Simulation summary

formula  symmetry  system  lab value  theory  remark  result
silver carbonate (Ag$_{2}$CO$_{3}$)  #11  (001) surface plane, 9.8 Å film  -  r2SCAN+D3(BJ)  -  conduction band minimum below the vacuum level 5.1 eV
WMoSe$_{4}$  #187  As incorporated on the Se sublattice (next to 3 Mo), 1 in 16  Mo0.5W0.5Se2 (monolayer, P63/mmc): optical gap 1.65 eV (monolayer, 12 K, photoluminescence)  rVV10  -  theoretical largest gap near E$_{F}$ 0.688 eV; theoretical E$_{LUMO}$ − E$_{HOMO}$ 0.000 eV
Ge$_{3}$Sn  #164  (10$\bar{1}$0) surface plane, 14.4 Å film, hydrogen-capped  -  PBE+D3(BJ)  doubtful: it includes the strain energy of another functional's geometry  surface formation energy with respect to the bulk and H$_{2}$ molecules 0.483 J/m2
MgZnO$_{2}$  #156  Sb incorporated on the Mg sublattice, under -1% of biaxial strain in the (0001) plane, 11.1% Sb  MgZnO2 (alloy, P63mc): band gap 4.5 eV (film)  DFT-PBE  -  theoretical largest gap near E$_{F}$ 1.565 eV; theoretical E$_{LUMO}$ − E$_{HOMO}$ 0.000 eV
tetragonal lead titanate  #99  Zr incorporated on the Ti sublattice, 1 in 6  -  DFT-PBE  -  lattice constant a 3.882 angstrom; c 4.734 angstrom; ⟨d$_{NN}$⟩ at the dopant site 1.925 angstrom; lattice volume change on a per-atom basis 1.504 %
ScB$_{2}$N$_{3}$  #12  (100) surface plane, 10.6 Å film  -  DFT-PBE  -  conduction band minimum below the vacuum level 4.2 eV
TaSnSe$_{4}$  #10  sheet, 3 layers  -  PBE+D3(BJ)  -  avg. NN distance r$_{NN}$ 2.614 angstrom; geometric thickness (center to center of the outermost atoms) 15.05 angstrom; average interlayer spacing 5.942 angstrom
Tl4In4ICl3Br4  I4mm  -  -  MACE-MPA-0 (machine-learned potential)  -  volume per atom 34 Å3/atom